{"compound": "CdAl2O4", "space_group": "Cmcm", "method": "SevenNet-l3i5 (machine-learned potential)", "V/N [Å³ per atom]": 9.8}
{"compound": "rhombohedral CdSr", "space_group": "R-3m", "experiment": "CdSr (Pm-3m): volume = 32.07 Å³/atom (diffraction)", "method": "DFT-PBEsol", "V/N [Å³ per atom]": 37.2}